Computed values

Compound  Space group  System  Functional  Result  expt.
Ga4C  P-43m, No. 215  external pressure of 2 GPa  r2SCAN meta-GGA  a 4.258 Å; ρ_calc 6.256 g cm⁻³; ⟨dNN⟩ 2.033 Å; distance from gallium to the closest atom in its first coordination shell 2.033 Å; maximum first-shell bond length around gallium 2.033 Å; relative volume change -2.627 %  -
ordered Cd0.5Zn0.5Te  R3m, No. 160  -  GGA-PBE  computed band gap 0.61 eV  -
Li2Ba3Ni2Sn8  C2/m, No. 12  -  GGA-PBE  net magnetic moment μ 0.00 μ_B/atom  -
alpha-quartz SiO2  -  external pressure of 5 GPa  Vashishta (force field)  cell volume per atom 11.3 Å³/atom  SiO2 (P3121) at ambient pressure: volume 12.58 Å³/atom (diffraction)
SnCdSeTe  -  2D sheet, using the SnGeSeTe cell parameters  rev-vdW-DF2  ⟨dNN⟩ 2.846 Å; distance between the outermost atomic planes 9.220 Å; average distance from the Cd site to its 3 nearest neighbors 2.856 Å  -
AgScF4  R-3m, No. 166  using the NaScF4 cell parameters  rSCAN  hole eff. mass (directional harmonic avg.) 3.220 m_0  -
EuGe2  P-3m1, No. 164  -  GGA-PBE  average Fermi velocity 2.975 10⁵ m/s; largest local magnetic moment (spin contribution) 6.674 Bohr magnetons  -
In4P2AsSb  Amm2  -  PET-OMat-S (machine-learned potential)  K0 48 GPa  -